When chalcopyrite CuInSe2 (I-42d) (+3% uniaxial strain along [110]) is calculated with PET-MAD-S 1.6 (machine-learned potential), the atomic volume is 25 Å³/atom. When unstrained CuInSe2 (I-42d) is measured, the volume is 24.26 Å³/atom (diffraction).

When In6WO12 (R-3) (-0.75% biaxial strain in the (0001) plane) is calculated with PBEsol, the atomic volume is 12 Å³/atom. As measured, unstrained In6WO12 (R-3) has a volume of 12.19 Å³/atom (diffraction).

We ran GFN1-xTB (tight binding) on Ir6Pt (No. 166) and found that its atomic volume is 16 Å³/atom.

We ran PBE on cubic lead titanate (No. 221) (under an applied pressure of 8 GPa) and found that its atomic volume is 12 Å³/atom. In the lab, PbTiO3 (P4mm) at ambient pressure shows a volume of 12.68 Å³/atom (298 K, diffraction).